Simulation summary

CdSbS2Cl (C2/m) | MACE-MPA-0 (machine-learned potential) | ΔEf -0.63 eV atom⁻¹
Zr3IrCo2 (P-3m1) | DFT (PBEsol) | ΔEf -0.48 eV atom⁻¹
CaZnAsH (R-3m) | r2SCAN meta-GGA | lattice parameter a 4.121 Å | lattice constant c 29.12 Å | theoretical density 4.221 g/cc | mean NN distance 2.160 Å
LuIn2 (P6/mmm) | WC | calculated E_gap 0.00 eV
Mo5Ge3 (I4/mcm) | HSE06 hybrid DFT | volume 14.8 Å^3/atom
WAlO4 (C2/m) | r2SCAN meta-GGA (remark: doubtful: two programs disagree under PBEsol) | reflectance (589 nm) 19.41 % | k (193 nm) 0.808
MgIn2Se4 (magnesium indium selenide) (I-4) | HSE06 hybrid DFT | second-order elastic constant C33 44.26 GPa | second-order elastic constant C44 22.90 GPa | Poisson's ratio (Voigt–Reuss–Hill average) 0.268 | polycrystalline P-wave velocity 3.251 km/s | transverse wave speed cT in a polycrystalline solid 1.829 km/s | elastic Debye temperature θD 197.3 K
HfZr2Pd4As4 (Pm), uniaxial [001] strain of +1.5% | HSE06 hybrid DFT | calculated E_gap 0.00 eV
Ta3Nb2Fe (Cmmm), FM spin arrangement | r2SCAN+rVV10 | N(E) within ~0.4 eV of EF 1.037 states/eV per atom | spin polarization near EF 7.51 % | largest on-site spin moment 1.869 Bohr magnetons
BaVI4 (P2/m), spin spiral with a rotation angle of 120° | HSE06+D3(BJ) | net magnetic moment μ 0.00 μ_B/atom
21H-carborundum (P3m1), +1.5% equibiaxial strain in (0001) | r2SCAN+D3(BJ) | energy difference ΔE with respect to the unstrained lattice 8.803 meV per atom | average in-plane stress (tensile positive) 8.918 GPa
Ti2Ag3Al3 (Pmmm) | MACE-MPA-0 (machine-learned potential) | ΔEf -0.17 eV atom⁻¹
Mg2Cd2ZnTe5 (R3m) | SCAN | N(E) within ~0.2 eV of EF 0.311 states/eV per atom
Ag10AlCd (C2/m), -2.25% biaxial strain in the (010) plane, other dimensions held | PET-OMAD-S (machine-learned potential) | energy difference ΔE with respect to the unstrained lattice 14.02 meV per atom | average in-plane stress (tensile positive) -6.395 GPa
BaSrCl4 (P4/mmm), +1.6% equibiaxial strain in (110) | HSE06 hybrid DFT | strain perpendicular to the (110) plane -0.931 %
Ta2MoO8 (Cmm2), +4.5% shear strain between [010] and [001] | r2SCAN meta-GGA (remark: doubtful: the cells may differ in a second way, such as a distortion that only some of them made, so their differences needn't come from the stated change) | calculated E_gap 1.56 eV
C8O4Se2 (Pca21) | rVV10 | frequency of the lowest Γ-point optical mode (negative values denote imaginary frequencies) 20.92 cm-1
BaMoO4 (I41/a), at 16 GPa | DSH | calculated direct gap Eg,dir 6.718 eV; vs expt.: BaMoO4 (scheelite, I41/a) at ambient pressure: optical gap 4.3 eV (powder, solid-state synthesis at 900 C, crystallite size 154 nm, UV-Vis absorption)
CoNi2Al (P4/mmm) | MS-B86bl | volume 11.3 Å^3/atom
Ta4Ru2NiAl9 (P4mm) | DFT (PBEsol) | N(E) within ~0.4 eV of EF 0.680 states/eV per atom | G_Hill 65.46 GPa | VRH Young's modulus 173.4 GPa | second-order elastic constant C11 231.4 GPa | second-order elastic constant C12 132.7 GPa | second-order elastic constant C13 138.6 GPa
Al6BAs7 (R3m) | MS1 (remark: doubtful: it includes the strain energy of another functional's geometry) | ΔEf -0.43 eV atom⁻¹
pyrite-type SnO2 (Pa-3) | rigid-ion Morse (force field) | volume 11.1 Å^3/atom; vs expt.: SnO2 (P42/mnm): volume 11.97 Å³/atom (diffraction)
Mg2Ga (C2/m) | DFT (PBEsol) | N(E) within ~0.2 eV of EF 0.351 states/eV per atom | total energy with respect to the P-62c structure 60.62 meV per atom
C4H5ClN2O4 (P21/c), under an applied pressure of 4.5 GPa | optB86b-vdW | calculated direct gap Eg,dir 3.147 eV